Simulation summary

Calculations on rutile stannic oxide (space group P42/mnm) (under uniaxial strain of -3% in the [001] direction) with r²SCAN yield a lattice constant a of 4.817 Å, a lattice constant c of 3.111 Å, a density of 6.933 g/cm³, a mean distance to the nearest neighbour of 2.047 Å, a shortest distance from Sn to its first shell of neighbours of 2.047 Å and a longest distance from Sn to its first shell of neighbours of 2.075 Å. Measurements on unstrained SnO2 (rutile, P42/mnm) find a = 4.74, c = 3.19 Å. Measurements on unstrained SnO2 (tetragonal, P42/mnm) find a density of 7 g/cm³.
Calculations on MoRuCoSi3 (space group Pmm2) with r²SCAN yield a lattice constant a of 3.853 Å, a lattice constant b of 3.954 Å, a lattice constant c of 5.715 Å, a density of 6.489 g/cm³, a mean distance to the nearest neighbour of 2.379 Å and a mean distance from Co to its 8 nearest neighbours of 2.369 Å.
Calculations on MgCu2HfTe4 (space group I-42m) with r²SCAN yield a lattice constant a of 6.232 Å, a lattice constant c of 12.31 Å, a density of 5.836 g/cm³, a mean distance to the nearest neighbour of 2.650 Å and a mean distance from Cu to its 4 nearest neighbours of 2.610 Å.
With r²SCAN, we obtain for Ga3N2As (space group P63mc) a lattice constant a of 3.431 Å, a lattice constant c of 17.30 Å, a density of 5.878 g/cm³ and a mean distance to the nearest neighbour of 2.029 Å.
With r²SCAN, we obtain for MgCd2S3 (space group Immm) a lattice constant a of 3.802 Å, a lattice constant b of 5.381 Å, a lattice constant c of 11.43 Å, a density of 4.904 g/cm³ and a mean distance to the nearest neighbour of 2.664 Å.
With r²SCAN, we obtain for HfSiO4 (space group I41/amd) (at 20 GPa) a lattice constant a of 6.389 Å, a lattice constant c of 5.855 Å, a density of 7.519 g/cm³, a mean distance to the nearest neighbour of 1.669 Å, a shortest distance from O to its first shell of neighbours of 1.595 Å and a longest distance from O to its first shell of neighbours of 1.595 Å. As measured, HfSiO4 (tetragonal, I41/amd) at ambient pressure has a density of 7 g/cm³ (298 K). As measured, HfSiO4 (zircon, I41/amd) at ambient pressure has a = 6.572, c = 5.963 Å.
Calculations on Na2Ga2OSe3 (space group C2) (+0.5% uniaxial strain along [010]) with r²SCAN yield a lattice constant a of 10.40 Å, a lattice constant b of 6.417 Å, a lattice constant c of 6.155 Å, a density of 4.079 g/cm³, a mean distance to the nearest neighbour of 2.200 Å and a shortest distance from Se to its first shell of neighbours of 2.395 Å.
With GGA-PBEsol, we obtain for CuBiW2O8 (space group P1) a lattice constant a of 5.009 Å, a lattice constant b of 6.022 Å, a lattice constant c of 6.166 Å, a density of 8.017 g/cm³, a mean distance to the nearest neighbour of 1.871 Å and a shortest distance from Cu to its first shell of neighbours of 1.826 Å. Measurements on it find a = 6.074, b = 6.083, c = 5.006 Å (crystal structure determination, on the paper's own axes).
With r²SCAN, we obtain for orthorhombic vanadia (space group Pmmn) ((100) plane strained biaxially by -1.5%) a lattice constant a of 3.573 Å, a lattice constant b of 11.35 Å, a lattice constant c of 4.311 Å, a density of 3.457 g/cm³, a mean distance to the nearest neighbour of 1.688 Å and a shortest distance from O to its first shell of neighbours of 1.573 Å. When V2O5 (Pmmn) is measured, a = 3.545, b = 11.498, c = 4.345 Å (diffraction, on the paper's own axes). When unstrained V2O5 (Pmmn) is measured, the density is 3.352 g/cm³ (295.8 K).
With r²SCAN, we obtain for Nb3Ru (space group P4/mmm) a lattice constant a of 3.223 Å, a lattice constant c of 6.494 Å, a density of 9.348 g/cm³, a mean distance to the nearest neighbour of 2.788 Å and a mean distance from Nb to its 8 nearest neighbours of 2.805 Å.
Calculations on VPd2Cd (space group Cmmm) with r²SCAN yield a lattice constant a of 3.968 Å, a lattice constant b of 3.988 Å, a lattice constant c of 7.767 Å, a density of 10.17 g/cm³, a mean distance to the nearest neighbour of 2.701 Å and a mean distance from Cd to its 12 nearest neighbours of 2.868 Å.
Calculations on Si2GeSn (space group P3m1) with GGA-PBEsol yield a lattice constant a of 4.044 Å, a lattice constant c of 6.745 Å, a density of 4.302 g/cm³, a mean distance to the nearest neighbour of 2.450 Å, a shortest distance from Ge to its first shell of neighbours of 2.401 Å and a longest distance from Ge to its first shell of neighbours of 2.561 Å.
With r²SCAN, we obtain for Pb3S2Se (space group Cmcm) a lattice constant a of 6.058 Å, a lattice constant b of 18.09 Å, a lattice constant c of 6.057 Å, a density of 7.653 g/cm³ and a mean distance to the nearest neighbour of 2.973 Å.
Calculations on MnInAl (space group Pmmm) with GGA-PBEsol yield a lattice constant a of 4.420 Å, a lattice constant b of 4.420 Å, a lattice constant c of 5.513 Å, a density of 6.066 g/cm³ and a mean distance to the nearest neighbour of 2.603 Å.
Calculations on Ti3CoIr2Al6 (space group Cmmm) with r²SCAN yield a lattice constant a of 4.072 Å, a lattice constant b of 12.21 Å, a lattice constant c of 6.993 Å, a density of 7.152 g/cm³, a mean distance to the nearest neighbour of 2.590 Å and a mean distance from Ti to its 12 nearest neighbours of 2.852 Å.
Calculations on Sn2SiS2Se4 (space group P3m1) (at a pressure of 3 GPa) with HSE06+D3 yield a lattice constant a of 3.593 Å, a lattice constant c of 17.41 Å, a density of 5.505 g/cm³, a mean distance to the nearest neighbour of 2.544 Å, a shortest distance from S to its first shell of neighbours of 2.404 Å and a longest distance from S to its first shell of neighbours of 2.542 Å.
With r²SCAN, we obtain for Sc4La3BiO12 (space group P1) ((001) plane strained biaxially by +2%) a lattice constant a of 5.859 Å, a lattice constant b of 5.862 Å, a lattice constant c of 9.856 Å, a density of 5.999 g/cm³, a mean distance to the nearest neighbour of 2.144 Å and a shortest distance from O to its first shell of neighbours of 2.028 Å.
With r²SCAN, we obtain for InGa3N3As (space group Cm) ((010) plane strained biaxially by +2%) a lattice constant a of 11.51 Å, a lattice constant b of 3.420 Å, a lattice constant c of 6.226 Å, a density of 6.063 g/cm³, a mean distance to the nearest neighbour of 2.055 Å and a shortest distance from As to its first shell of neighbours of 2.354 Å.
Calculations on Sc3AlN4 (space group I4/mmm) ((001) plane strained biaxially by -1%) with HSE yield a lattice constant a of 4.384 Å, a lattice constant c of 8.780 Å, a density of 4.288 g/cm³, a mean distance to the nearest neighbour of 2.159 Å, a shortest distance from Sc to its first shell of neighbours of 2.192 Å and a longest distance from Sc to its first shell of neighbours of 2.288 Å.
With GGA-PBEsol, we obtain for CdSc3N (space group Pm-3m) a lattice constant a of 4.417 Å, a density of 5.034 g/cm³ and a mean distance to the nearest neighbour of 2.392 Å.
Calculations on InAlSb2 (space group P3m1) ((0001) plane strained biaxially by -1.5%) with r²SCAN yield a lattice constant a of 4.419 Å, a lattice constant c of 7.456 Å, a density of 5.074 g/cm³, a mean distance to the nearest neighbour of 2.704 Å, a shortest distance from Sb to its first shell of neighbours of 2.675 Å and a longest distance from Sb to its first shell of neighbours of 2.832 Å.
Calculations on ZnAlAsO (space group Pca21) with HSE yield a lattice constant a of 6.209 Å, a lattice constant b of 7.138 Å, a lattice constant c of 5.970 Å, a density of 4.601 g/cm³, a mean distance to the nearest neighbour of 2.027 Å and a mean distance from Zn to its 3 nearest neighbours of 2.113 Å.
With r²SCAN, we obtain for Sc6InAlN8 (space group R3m) a lattice constant a of 3.166 Å, a lattice constant c of 61.65 Å, a density of 4.874 g/cm³ and a mean distance to the nearest neighbour of 2.222 Å.
With r²SCAN, we obtain for rutile MgF2 (space group P42/mnm) a lattice constant a of 4.605 Å, a lattice constant c of 3.035 Å, a density of 3.215 g/cm³, a mean distance to the nearest neighbour of 1.972 Å and a shortest distance from Mg to another atom of 1.972 Å. Measurements on it find a = 4.62 Å (tP6) and a density of 3.15 g/cm³ (sellaite, specific gravity).
With HSE, we obtain for Ga2MoWO8F2 (space group P-4m2) a lattice constant a of 6.771 Å, a lattice constant c of 4.033 Å, a density of 5.256 g/cm³, a mean distance to the nearest neighbour of 1.806 Å, a shortest distance from F to its first shell of neighbours of 1.934 Å and a longest distance from F to its first shell of neighbours of 2.099 Å.
With r²SCAN, we obtain for Ba2CuZnO4 (space group P4/mmm) a lattice constant a of 3.877 Å, a lattice constant c of 9.302 Å, a density of 5.552 g/cm³ and a mean distance to the nearest neighbour of 2.060 Å.
With r²SCAN, we obtain for Ru2AuAl3 (space group Cmmm) a lattice constant a of 4.207 Å, a lattice constant b of 12.74 Å, a lattice constant c of 3.109 Å, a density of 9.570 g/cm³ and a mean distance to the nearest neighbour of 2.576 Å.
With HSE, we obtain for Na2LiRhH6 (space group P-3m1) ((0001) plane strained biaxially by +1.6%) a lattice constant a of 5.288 Å, a lattice constant c of 4.974 Å, a density of 2.232 g/cm³, a mean distance to the nearest neighbour of 1.838 Å, a shortest distance from Na to its first shell of neighbours of 2.383 Å and a longest distance from Na to its first shell of neighbours of 2.670 Å.
Calculations on LiScSn2O6 (space group R3) (under uniaxial strain of -1.2% in the [0001] direction) with HSE yield a lattice constant a of 5.308 Å, a lattice constant c of 13.95 Å, a density of 5.636 g/cm³, a mean distance to the nearest neighbour of 2.034 Å, a shortest distance from Li to its first shell of neighbours of 2.064 Å and a longest distance from Li to its first shell of neighbours of 2.064 Å.
Calculations on RuPtO4 (space group Cmmm) with r²SCAN yield a lattice constant a of 6.384 Å, a lattice constant b of 6.391 Å, a lattice constant c of 3.133 Å, a density of 9.355 g/cm³, a mean distance to the nearest neighbour of 1.962 Å and a mean distance from Ru to its 6 nearest neighbours of 1.967 Å.
Calculations on GeSb2Se4 (space group R-3m) with r²SCAN+rVV10 yield a lattice constant a of 4.008 Å, a lattice constant c of 38.77 Å, a density of 5.838 g/cm³, a mean distance to the nearest neighbour of 2.793 Å, a shortest distance from Se to its first shell of neighbours of 2.783 Å and a longest distance from Se to its first shell of neighbours of 2.996 Å.
With r²SCAN, we obtain for CdZn3Te4 (space group P-4m2) ((001) plane strained biaxially by -0.8%) a lattice constant a of 4.355 Å, a lattice constant c of 12.63 Å, a density of 5.679 g/cm³, a mean distance to the nearest neighbour of 2.670 Å, a shortest distance from Cd to its first shell of neighbours of 2.809 Å and a longest distance from Cd to its first shell of neighbours of 2.809 Å.